Calculated properties

AlZnAgSc (F-43m) by HSE06 => calculated VBM–CBM gap 0.00 eV
Ca2ZrS2Se2 (I4/mmm) by HSE06 => calculated VBM–CBM gap 0.59 eV
IrMnO4 (C2/m) by rVV10 => calculated VBM–CBM gap 0.00 eV
Se2S (P2_1), at p = 8 GPa by r²SCAN+D3(BJ) => calculated VBM–CBM gap 1.32 eV
Cs2LiInCl6 (Fm-3m), on the lattice of Cs2LiFeCl6 by HSE06 => calculated VBM–CBM gap 4.40 eV
Ag3Pt (Pm-3m), at p = 12 GPa by TPSS => calculated VBM–CBM gap 0.00 eV
Ag7Ge (Fm-3m), -0.5% biaxial strain in the (001) plane by TPSS => calculated VBM–CBM gap 0.00 eV
C14H14N4O6 (P-1), at p = 6 GPa by evGW@r²SCAN => calculated VBM–CBM gap 4.98 eV
Mn2Ba2O5 (P4/mmm) by r²SCAN-L (remark: not the ground state) => calculated VBM–CBM gap 0.00 eV
Ni3PtLa2 (R-3m) by r²SCAN+rVV10 => calculated VBM–CBM gap 0.00 eV
2H-VTe2, cell parameters taken from TaTe2 by r²SCAN-L => calculated VBM–CBM gap 0.00 eV
Zn2Hg2Se3Te (C2), cell parameters taken from Cd2Zn2Se3Te by HSE06 => calculated VBM–CBM gap 0.98 eV
Ti2ZrSrO7 (C2), cell parameters taken from CaZrTi2O7 by r²SCAN-L => calculated VBM–CBM gap 3.83 eV
ZrHf3Sb4O2 (Amm2) by vdW-DF2 => calculated VBM–CBM gap 0.00 eV
CdMgSe2 (Cmc21) by r2SCAN => calculated VBM–CBM gap 1.17 eV
IrUSi (Pnma) by LDA => calculated VBM–CBM gap 0.00 eV
IrLiSi2O6 (R3) by LDA => calculated VBM–CBM gap 2.46 eV
tetragonal CHN, at p = 2 GPa by vdW-DF-cx => calculated VBM–CBM gap 6.47 eV
ZrNa2F6 (P-31m) by DD-r²SCANH => calculated VBM–CBM gap 13.27 eV
Al2Rh3Ir3 (Pmmm) by HSE06 => calculated VBM–CBM gap 0.00 eV
SrCuSeF (P4/nmm) by PBEsol+D3(BJ) => calculated VBM–CBM gap 1.50 eV [measured: SrCuSeF (P4/nmm): optical gap 2.8 eV (at an unstated temperature, by optical transmission, on a film)]
Heusler ZrCo2Sn (Fm-3m) by WC => calculated VBM–CBM gap 0.00 eV
Cu3La3Sb4 (I-43d), at p = 6 GPa by r2SCAN => calculated VBM–CBM gap 0.36 eV
BaP2O4H4 (Ccce), -1% [001] uniaxial strain by DD-r²SCANH => calculated VBM–CBM gap 8.36 eV
HgZn2Te3 (Cc) by sX-LDA => calculated VBM–CBM gap 1.14 eV
Ga3PdCa3Ge2 (P-62m), ε_biax = +1% in the (0001) plane by PBEsol => calculated VBM–CBM gap 0.00 eV
Cu2MnGeSe4 (Pmn21) by HSE06 => calculated VBM–CBM gap 1.10 eV [measured: band gap 1.48 eV]
LaIrAl (P-62m) by HSEsol => calculated VBM–CBM gap 0.00 eV
Ag2AsOF5 (Imm2), ε_biax = -2% in the (001) plane by HSE06 => calculated VBM–CBM gap 3.31 eV
B2S2O9 (C2), ε_biax = +1% in the (001) plane by r²SCANh => calculated VBM–CBM gap 8.88 eV
Al4CaBaSe4Te4 (C222) by HSE12 => calculated VBM–CBM gap 3.11 eV
Co2FeSi (Fm-3m), +5.4% shear strain between [001] and [110] by HSE06 => calculated VBM–CBM gap 0.00 eV